Calculated properties

Formula & Space group & Case & Functional & Remark & Result & measured \\
\hline
NaCuNiSnO$_{4}$ & P2/m, monoclinic & - & r2SCAN meta-GGA & - & density 5.85 g/cm³; energy above competing phases 17 meV/atom; cohesive energy 4.47 eV/atom & - \\
Cd$_{3}$BeSe$_{4}$ & I$\bar{4}$2m, tetragonal & carriers: holes & full matrix elements in PBEsol, on HSE06's bands & - & hole mobility from full matrix elements 56 cm²/(V s) & - \\
glaserite-type K$_{3}$ScV$_{2}$O$_{8}$ & - & - & DFT (PBEsol) & - & net moment 0.00 μB per atom & - \\
CaBe2Ge2-type As₂Ni₂Sm & - & - & r2SCAN meta-GGA & - & energy of formation -0.89 eV per atom & - \\
Zr$_{6}$ZnPb$_{2}$ & P$\bar{6}$2m, hexagonal & - & r2SCAN meta-GGA & - & shear modulus 58 GPa; Young's modulus 146 GPa & - \\
Ag$_{2}$InGaTe$_{4}$ & I$\bar{4}$, tetragonal & - & r2SCAN meta-GGA & - & energy of formation -0.36 eV per atom & - \\
K2SO3 & P-3m1 & - & AMSET without the carriers' screening of phonons (r²SCAN's bands fitted to HSE06's, with spin-orbit coupling) & - & mobility of electrons at 600 K by AMSET 0.0 cm²/(V s); peak power factor with electrons at 600 K by AMSET 1.0 μW/(cm K²); Seebeck coefficient with 10¹⁹ electrons per cm³ at 600 K by AMSET -545 μV/K; peak figure of merit with electrons at 600 K for an assumed lattice 0.06; mobility of electrons at 600 K by AMSET along the second-best axis 0.0 cm²/(V s); rate at which polar phonons scatter electrons in the pure crystal at 600 K 1831.5 per ps & - \\
ZrOTe & P4/nmm, tetragonal & temperature: 300 & HSE06+D3 & - & lattice thermal conductivity along c at 300 K by the Boltzmann equation in HSE06 2.81 W/(m K) & - \\
La$_{2}$Y$_{2}$As$_{3}$S & Cmmm, orthorhombic & - & r2SCAN meta-GGA & - & volume 26.5 Å³ per atom & - \\
tetragonal Ga$_{2}$Pd$_{2}$Sm & I4/mmm & - & r2SCAN meta-GGA & - & resistivity at 300 K of a square wire 8 nm wide in r2SCAN, with any correction for spin-orbit coupling 32.8 μΩ cm; Drude lifetime of the electrons at 300 K in r2SCAN, with any correction for spin-orbit coupling 6.6 fs; phonon-limited resistivity at 77 K by Ziman's formula in r2SCAN, with any correction for spin-orbit coupling 5.06 μΩ cm; plasma energy in r2SCAN, with any correction for spin-orbit coupling 5.49 eV; rise of the phonon-limited resistivity with temperature at 300 K in r2SCAN, with any correction for spin-orbit coupling 0.346 % per K; ratio of the highest to the lowest resistivity by direction in r2SCAN, with any correction for spin-orbit coupling 1.11 & - \\
kagome-staircase manganese orthovanadate & - & - & r²SCAN+U, at 300 K with vibrations & - & volume at 300 K with vibrations by r2SCAN+U 12.04 Å³ per atom & volume = 11.99 Å³/atom (diffraction) \\
La(CN2)Br & P21/m & - & HSE06 hybrid DFT & - & theoretical band gap 4.54 eV & - \\
wurtzite magnesium selenide & - & - & r²SCAN+rVV10 & - & lowest optical vibration at Γ 59 cm⁻¹; highest vibration at Γ, with the longitudinal shift 347 cm⁻¹; mean frequency of the polar vibrations 274 cm⁻¹ & - \\
m-hafnia (11$\bar{1}$) surface & - & - & r2SCAN meta-GGA & - & surface energy 1.26 J/m² & - \\
Bi4Ir6O19 & I23 & - & r2SCAN meta-GGA & the magnetic order is undecided & net moment 0.06 μB per atom & - \\
Dy$_{3}$Pt$_{5}$Ga$_{6}$ & Pmmn, orthorhombic & - & r²SCAN+DMFT at 600 K with a fixed double counting & - & resistivity's change with a tenth of the assumed scattering rate 87 % & - \\